Mn5Ni2GaSn [P3m1]; r²SCAN; E_f: -0.2 eV/atom
ScNi4Al [P-6m2]; r²SCAN; E_f: -0.4 eV/atom
Mn-Ni-Zn-Sn compound Mn6NiZnSn [Cm]; r²SCAN; volume: 15 Å³/atom
Ba3F2Fe2O5 [I4/mmm]; r²SCAN; calculated bandgap: 1.8 eV
manganese aluminum [Pnma]; r²SCAN; mass density: 4.87 g/cm3; decomposition energy (negative if stable): 44 meV atom⁻¹; E_coh per atom: 3.69 eV/atom; density of states at the Fermi energy: 0.42 per eV per atom [observed: MnAl (τ (L1_0), P4/mmm): density = 5.2 g/cm³]
Lu3O2P3Zn2 [P3m1]; r²SCAN; mass density: 7.64 g/cm3; decomposition energy (negative if stable): 28 meV atom⁻¹; E_coh per atom: 5.11 eV/atom
cobalt iron silicide (Co2FeSi) [Fm-3m]; r²SCAN; E_f: -0.4 eV/atom [observed: formation enthalpy = -154 kJ/mol (powder, 298 K, high-temperature direct synthesis calorimetry)]
Mn4Co7Si4 [P-43m]; r²SCAN; mass density: 7.25 g/cm3; decomposition energy (negative if stable): 69 meV atom⁻¹; E_coh per atom: 4.73 eV/atom; density of states at the Fermi energy: 0.46 per eV per atom